DFT results

[r2SCAN] monoclinic Zn₂Ba₃P₄ (C2/m): shortest distance between two atoms = 2.245 Å
[r²SCAN+D3(BJ)] rhombohedral Zn₅Cd₃Se₄Te₄ (R3m), point defect As_{Se} (site 4 of 4), site fraction 1/12: calculated gap between filled and empty levels = 0.000 eV
[SOGGA11] La2NiCu3Si4 (P-4m2), Fe substituting for Cu (site 1 of 3), 1 in 9: density of states within about 0.4 eV of the Fermi level = 0.453 states/eV per atom, spin polarisation near the Fermi level = 0.18 %, net spin moment of the cell = 0.435 μB, largest spin moment on one atom = 0.403 μB
[rev-vdW-DF2] monoclinic MoWLa₂C₃(010) surface (Cm), 5.1 Å thick layer: density of states within about 0.2 eV of the Fermi level = 0.479 states/eV per atom
[HSE06] cubic PtMgAs (F-43m): calculated band gap = 0.00 eV
[r2SCAN] PtIn2 (Fm-3m), Na substituting for Pt, 1 in 8: lattice constant a = 6.477 Å, mean distance from the doped site to its 8 nearest neighbours = 2.995 Å, change in volume per atom = 3.459 %
[N12] ZrTi7N8 (Cmmm), neutral N vacancy (site 2 of 3), 32-atom cell, from the pure elements (remark: doubtful: it includes the strain energy of another functional's geometry): formation energy = 2.31 eV
[PET-MAD-S 1.6 (machine-learned potential)] orthorhombic Al₂AuMg₈ (Immm), neutral point defect v_{Au}, 44-atom supercell, elemental reference states: formation energy = 2.17 eV
[r2SCAN] orthorhombic NiZrSi₂(100) surface (Cmcm), 9.2 Å thick layer: mean distance to the nearest neighbour = 2.361 Å, distance between the film's outermost nuclei = 7.747 Å, shortest distance between two atoms = 2.152 Å
[HSE06] orthorhombic Pb₈HgZnSe₈Te₂ (Amm2): calculated band gap = 0.16 eV
[HSE06] tetragonal RuTa₂(101) surface (P4/mmm), 12.1 Å thick layer: work function = 4.17 eV
[HSE06] AuAg3In (R3m), (11-20) surface, 8.9 Å film: calculated band gap = 0.00 eV
[rVV10] tetragonal Ir₃Si (I4/mcm) (remark: doubtful: it includes the strain energy of another functional's geometry): formation energy = -0.27 eV per atom; vs lab value: formation enthalpy = -36.7 kcal/mol (298 K)
[rVV10] MgSnO2 (Pmm2): volume = 17.8 Å³ per atom
[WC] PbAl2ZrO6 (P-3m1), (11-20) surface, 6.9 Å film: electron affinity = 3.32 eV
[HISS] orthorhombic HPN₂(100) surface (P2₁2₁2₁), 7.0 Å thick layer: calculated band gap = 3.53 eV
[SevenNet-0 (machine-learned potential)] tetragonal Co₂RhNb₂(100) surface (P4/mbm), 10.1 Å thick layer: surface energy = 2.02 J/m²
[HSE06] TaOsSb (F-43m): calculated band gap = 1.23 eV
[r²SCAN+rVV10] rhombohedral Ti₂CAs (R-3m), vanadium-on-titanium substitution, site fraction 1/14: substitution energy = 0.89 eV
[LDA+U] beta-Co₂P₂O₇: magnetic moment = 0.55 μB per atom
[LAK] CaMg8Al4 (C2/m): density of states within about 0.4 eV of the Fermi level = 0.360 states/eV per atom
[HSE03] Y8FeGa2 (C2/m), (110) surface, 9.5 Å film (remark: doubtful: it includes the strain energy of another functional's geometry): surface energy = 1.02 J/m²
[r²SCAN+SOC] ceria (CeO₂) (Fm-3m), (111)-oriented surface, 9.3 Å thick layer: calculated smallest direct gap = 2.113 eV; vs lab value: bulk CeO2 (cubic fluorite, Fm-3m): smallest direct gap = 3.27 eV (powder, UV-vis absorption)
[r2SCAN] Co2Hf3Ge4 (C2/m), (010) surface, 6.0 Å film: magnetic moment = 0.29 μB per atom